Calculated properties

half-Heusler HfNiSi, at 4 GPa by HSE06 hybrid DFT -> calculated minimum direct band gap 1.602 eV
Na2Sb2TeSe3 in Pm, No. 6 by GGA-PBE -> calculated minimum direct band gap 1.021 eV
high quartz (SiO2) by HSE06+D3(BJ)-ATM -> calculated minimum direct band gap 7.693 eV; vs lab value: SiO2 (P42/mnm): optical gap 8.75 eV (single crystal, 290 K, optical absorption threshold)
LaLuAl2O6 in Imm2, No. 44, on the lattice of LaScAl2O6 by DFT-LDA -> calculated minimum direct band gap 4.393 eV